First-principles data

DFT (PBEsol) gives Ga<sub>2</sub>NAs [P3m1] a cell parameter a of 3.571 angstrom, a lattice parameter c of 6.024 angstrom, a mass per unit volume of 5.700 g/cm³, an avg. NN distance r<sub>NN</sub> of 2.090 angstrom and a minimum nearest-neighbour distance of 1.948 angstrom.
DFT (PBE) gives Ba substituting for Rb in Rb [Im-3m] (1 in 32) a cell parameter a of 5.645 angstrom, a mean distance between the dopant and its 8 nearest neighbours of 4.872 angstrom and a relative variation of the volume per atom of -0.984 %.
DFT (PBEsol) predicts that YSc4N5 [I4/m] has a cell parameter a of 7.198 angstrom, a lattice parameter c of 4.571 angstrom, a mass per unit volume of 4.751 g/cm³, an avg. NN distance r<sub>NN</sub> of 2.214 angstrom and an average distance from Sc to its 6 nearest neighbors of 2.269 angstrom.
DFT (PBE) gives C substituting for Ge (site 4 of 5) in Sn2Si3Ge5 [R3m] (20% C) a cell parameter a of 3.968 angstrom, a lattice parameter c of 49.63 angstrom, a mean distance between the dopant and its 4 nearest neighbours of 2.300 angstrom and a relative variation of the volume per atom of -9.967 %.
DFT (PBEsol) predicts that alpha-Ga2O3 [R-3c] has a cell parameter a of 5.006 angstrom, a lattice parameter c of 13.46 angstrom, a mass per unit volume of 6.395 g/cm³, an avg. NN distance r<sub>NN</sub> of 1.932 angstrom and a minimum nearest-neighbour distance of 1.932 angstrom. In the lab, it shows a = 4.982, c = 13.433 Å (powder) and a density of 6.44 g/cm³ (corundum, calculated from unit cell).
r2SCAN meta-GGA predicts that an aluminum-for-germanium substitution (site 2 of 2) in ordered Ge<sub>0.75</sub>Si<sub>0.25</sub>O<sub>2</sub> [C2] (1/6 substitution) has a cell parameter a of 7.130 angstrom, a unit cell dimension b of 7.151 angstrom, a lattice parameter c of 7.000 angstrom, a mean distance between the dopant and its 4 nearest neighbours of 1.741 angstrom and a relative variation of the volume per atom of 2.467 %.
DFT (PBEsol) predicts that NiCoFe [P3m1] has a cell parameter a of 2.460 angstrom and a lattice parameter c of 6.101 angstrom.
DFT (PBEsol) gives Sb substituting for Co in CoSe [P-3m1] (1 in 18) a cell parameter a of 3.628 angstrom, a lattice parameter c of 5.122 angstrom, a mean distance between the dopant and its 8 nearest neighbours of 2.657 angstrom and a relative variation of the volume per atom of 4.863 %.
PBE+D3(BJ) predicts that Bi substituting for Hf (site 2 of 2) in Hf4TiSe10 [C2/m] (25% Bi) has a cell parameter a of 32.87 angstrom, a unit cell dimension b of 3.702 angstrom, a lattice parameter c of 5.971 angstrom, a mean distance between the dopant and its 6 nearest neighbours of 2.892 angstrom and a relative variation of the volume per atom of 3.228 %.
DFT (PBE) gives a film with its surfaces parallel to the (110) planes of ordered Ta<sub>0.5</sub>Nb<sub>0.5</sub>Tc (with a thickness of about 9 Å) a cell parameter a of 4.503 angstrom, a unit cell dimension b of 6.368 angstrom, an avg. NN distance r<sub>NN</sub> of 2.676 angstrom and a thickness between the outermost atoms of 6.706 angstrom.
DFT (PBEsol) predicts that Pb substituting for Al in Ga3AlSb2As2 [P-4m2] (1 in 4) has a cell parameter a of 4.218 angstrom, a lattice parameter c of 11.90 angstrom, a mean distance between the dopant and its 4 nearest neighbours of 2.871 angstrom and a relative variation of the volume per atom of 2.424 %.
DFT (PBEsol) predicts that Ti<sub>3</sub>CN<sub>2</sub> [P-3m1] has a cell parameter a of 2.996 angstrom, a lattice parameter c of 7.335 angstrom, a mass per unit volume of 5.347 g/cm³, an avg. NN distance r<sub>NN</sub> of 2.109 angstrom and a minimum nearest-neighbour distance of 2.103 angstrom.
DFT (PBEsol) predicts that rhombohedral Sb [R-3m] has a cell parameter a of 4.313 angstrom, a lattice parameter c of 11.03 angstrom, a mass per unit volume of 6.826 g/cm³, an avg. NN distance r<sub>NN</sub> of 2.920 angstrom and a minimum nearest-neighbour distance of 2.920 angstrom. Experiment gives it a = 4.307, c = 11.273 Å (rhombohedral, hexagonal axes) and a density of 6.68 g/cm³ (grey, 293 K).
DFT (PBE) gives antifluorite Mg<sub>2</sub>Si a cell parameter a of 6.359 angstrom, a mass per unit volume of 1.981 g/cm³, an avg. NN distance r<sub>NN</sub> of 2.754 angstrom and an average distance from Si to its 8 nearest neighbors of 2.754 angstrom. Experiment gives it a = 6.338 Å (antifluorite, 298 K) and a density of 1.9 g/cm³.
r2SCAN meta-GGA predicts that a chlorine-for-oxygen substitution (site 4 of 4) in WHfO<sub>4</sub> [Pc] (1/16 substitution) has a cell parameter a of 5.163 angstrom, a unit cell dimension b of 5.164 angstrom, a lattice parameter c of 5.231 angstrom, a mean distance between the dopant and its 3 nearest neighbours of 2.498 angstrom and a relative variation of the volume per atom of 4.144 %.
rev-vdW-DF2 predicts that a molybdenum-for-tungsten substitution (next to 3 Se and 3 Te) in ordered WSe<sub>1.5</sub>Te<sub>0.5</sub> [P3m1] (1/8 substitution) has a cell parameter a of 3.359 angstrom, a lattice parameter c of 13.35 angstrom, a mean distance between the dopant and its 6 nearest neighbours of 2.630 angstrom and a relative variation of the volume per atom of 0.016 %.
r2SCAN meta-GGA predicts that Zn<sub>6</sub>S<sub>2</sub>Se<sub>3</sub>Te [Pm] has a cell parameter a of 6.915 angstrom, a unit cell dimension b of 4.001 angstrom and a lattice parameter c of 9.777 angstrom.
DFT (PBE) predicts that a boron-for-carbon substitution in Si<sub>4</sub>C<sub>3</sub>Ge [P-43m] (1/12 substitution) has a cell parameter a of 4.712 angstrom, a mean distance between the dopant and its 4 nearest neighbours of 2.073 angstrom and a relative variation of the volume per atom of 0.839 %.
r2SCAN meta-GGA gives a lead-for-barium substitution in ordered Ba<sub>0.5</sub>Ca<sub>0.5</sub>TiO<sub>3</sub> [Amm2] (1/4 substitution) a cell parameter a of 7.790 angstrom, a unit cell dimension b of 5.567 angstrom, a lattice parameter c of 5.627 angstrom, a mean distance between the dopant and its 12 nearest neighbours of 2.836 angstrom and a relative variation of the volume per atom of -0.452 %.
r2SCAN meta-GGA gives B2 ScAl [Pm-3m] a cell parameter a of 3.370 angstrom. Measurements on it find a = 3.388 Å.
PBE+D3(BJ) gives BeI<sub>2</sub> [C2/c] a cell parameter a of 8.429 angstrom, a unit cell dimension b of 11.28 angstrom and a lattice parameter c of 5.943 angstrom.
PBE+D3(BJ) gives a lead-for-antimony substitution in SbSI [Pnma] (1/8 substitution) a cell parameter a of 8.501 angstrom, a unit cell dimension b of 4.029 angstrom, a lattice parameter c of 10.13 angstrom, a mean distance between the dopant and its 3 nearest neighbours of 2.895 angstrom and a relative variation of the volume per atom of 0.433 %.
DFT (PBEsol) gives IrNa<sub>4</sub>O<sub>4</sub> [I4/m] a cell parameter a of 7.095 angstrom, a lattice parameter c of 4.705 angstrom, a mass per unit volume of 4.882 g/cm³, an avg. NN distance r<sub>NN</sub> of 2.083 angstrom and a minimum nearest-neighbour distance of 1.910 angstrom. In the lab, it shows a = 7.184, c = 4.725 Å (tetragonal, 300 K, powder XRD).
DFT (PBEsol) gives a nanosheet of ordered ZrS<sub>1.5</sub>Te<sub>0.25</sub>Se<sub>0.25</sub> a cell parameter a of 3.671 angstrom, a unit cell dimension b of 6.360 angstrom, an avg. NN distance r<sub>NN</sub> of 2.572 angstrom, a thickness between the outermost atoms of 3.350 angstrom, an average distance from Se to its 3 nearest neighbors of 2.683 angstrom and an average distance from Te to its 3 nearest neighbors of 2.899 angstrom.